{"formula": "Li2TaNbO6", "sg": "R-3", "case": "-0.5% uniaxial strain along [11-20]", "xc": "HSE06@PBE", "calculated band gap [eV]": 4.82}
{"formula": "perovskite-type RbNbO3", "sg": "Amm2", "xc": "LAK", "calculated band gap [eV]": 3.21}
{"formula": "SiSn", "sg": "P63mc", "xc": "HSE06", "calculated band gap [eV]": 0.78}
{"formula": "CdZn4Te5", "sg": "I-4m2", "case": "+1% biaxial strain in the (001) plane", "xc": "LDA", "calculated band gap [eV]": 1.06}
{"formula": "ScCu3Se3", "sg": "R-3", "case": "+1.5% biaxial strain in the (0001) plane", "xc": "PBEsol", "calculated band gap [eV]": 0.81}
{"formula": "NaPb2O6I", "sg": "Fm-3m", "xc": "optB88-vdW", "calculated band gap [eV]": 2.39}
{"formula": "KFeTe2", "sg": "C2/c", "xc": "PBEsol", "calculated band gap [eV]": 0.22}
{"formula": "HgAsNI2", "sg": "Amm2", "xc": "HSE06@PBE", "calculated band gap [eV]": 1.95}
{"formula": "1T-SnSe2", "sg": "P-3m1", "case": "+5.4% shear strain between [1-100] and [0001]", "xc": "GW (G₀W₀@PBE)", "calculated band gap [eV]": 1.10, "experimental value": "unstrained SnSe2 (CdI2 type, P-3m1): band gap = 0.97 eV (single crystal, 300 K, indirect, forbidden transitions, optical absorption edge)"}
{"formula": "scheelite SrWO4", "sg": "I4_1/a", "xc": "WC", "calculated band gap [eV]": 4.30}
{"formula": "ScNbO4", "sg": "Pmn2_1", "xc": "r²SCAN0", "calculated band gap [eV]": 5.00, "experimental value": "ScNbO4 (monoclinic wolframite-type, P2/c): band gap = 4.8 eV (powder, UV-vis diffuse reflectance)"}
{"formula": "SnO", "sg": "Pmn2_1", "case": "+2% uniaxial strain along [001]", "xc": "HSE06+D3(BJ)", "calculated band gap [eV]": 2.00, "experimental value": "unstrained SnO (P4/nmm): band gap = 0.7 eV"}
{"formula": "Zr2CoCu", "sg": "Pm", "xc": "r²SCAN", "calculated band gap [eV]": 0.00}
{"formula": "SnSi5C3Ge3", "sg": "P3m1", "case": "+0.5% uniaxial strain along [0001]", "xc": "GFN1-xTB (tight binding)", "calculated band gap [eV]": 0.00}
{"formula": "PbSi3Ge4", "sg": "Amm2", "xc": "B3LYP", "remark": "doubtful: the k-mesh, or the interpolation on it, may be too coarse", "calculated band gap [eV]": 0.60}
{"formula": "BiAgSeTe", "sg": "R3m", "xc": "LDA", "calculated band gap [eV]": 0.00}
{"formula": "Ga2PAs", "sg": "P-4m2", "xc": "PBE0@PBE", "calculated band gap [eV]": 2.29, "experimental value": "Ga2PAs (alloy, F-43m): band gap = 2.0 eV (300 K)"}
{"formula": "PbSnSbBi", "sg": "R3m", "xc": "AM05", "remark": "doubtful: it relaxed to a cell whose proportions differ from the given one's by over 8%", "calculated band gap [eV]": 0.00}
{"formula": "Rb2PdBr4", "sg": "P4/mmm", "case": "on the lattice of K2PdBr4", "xc": "PBEsol", "calculated band gap [eV]": 1.18}
{"formula": "WMoO6", "sg": "P4mm", "case": "+1.6% uniaxial strain along [100]", "xc": "BLYP", "remark": "doubtful: the gap is so narrow that the bands may be crossed or inverted", "calculated band gap [eV]": 0.03}
{"formula": "wolframite NiWO4", "case": "+3% uniaxial strain along [100]", "xc": "B3LYP", "remark": "not the ground state", "calculated band gap [eV]": 3.57, "experimental value": "unstrained NiWO4 (wolframite, P2/c): band gap = 2.97 eV"}
{"formula": "anatase (TiO2)", "xc": "LDA", "calculated band gap [eV]": 2.03, "experimental value": "band gap = 3.23 eV (anatase)"}
{"formula": "KInTe2", "sg": "I4/mcm", "case": "on the lattice of TlInTe2", "xc": "PBE", "calculated band gap [eV]": 0.91}
{"formula": "W4S3Se5", "sg": "P3m1", "case": "-1.5% biaxial strain in the (0001) plane", "xc": "HSE06@PBE", "calculated band gap [eV]": 1.17}
{"formula": "CsCl-type AuZn", "case": "at 5 GPa", "xc": "PBEsol", "calculated band gap [eV]": 0.00, "experimental value": "AuZn (CsCl type, Pm-3m) at ambient pressure: band gap = 0 eV (a metal, no gap)"}
{"formula": "Mg2SSe", "sg": "P3m1", "xc": "PBEsol", "calculated band gap [eV]": 2.54}
{"formula": "CoAl7", "sg": "Pmmm", "case": "+1.5% biaxial strain in the (001) plane, other dimensions held", "xc": "PBEsol", "calculated band gap [eV]": 0.00}
{"formula": "SiO2", "sg": "I4_1/amd", "xc": "HSE06@PBE", "calculated band gap [eV]": 8.37, "experimental value": "SiO2 (quartz, P3121): band gap = 9.0 eV (approximate)"}
{"formula": "BP", "sg": "P-6m2", "xc": "HSE06", "calculated band gap [eV]": 1.12, "experimental value": "BP (adamantine, F-43m): band gap = 2.0 eV (300 K)"}
{"formula": "ZrTi6PtSi8", "sg": "Pm", "case": "at 2.5 GPa", "xc": "PBEsol", "calculated band gap [eV]": 0.00}
{"formula": "Os4GeSi3", "sg": "R3", "case": "+3% biaxial strain in the (11-20) plane, other dimensions held", "xc": "LDA", "calculated band gap [eV]": 0.28}
{"formula": "AlB5N4Sb2", "sg": "P3m1", "xc": "r²SCAN", "calculated band gap [eV]": 0.00}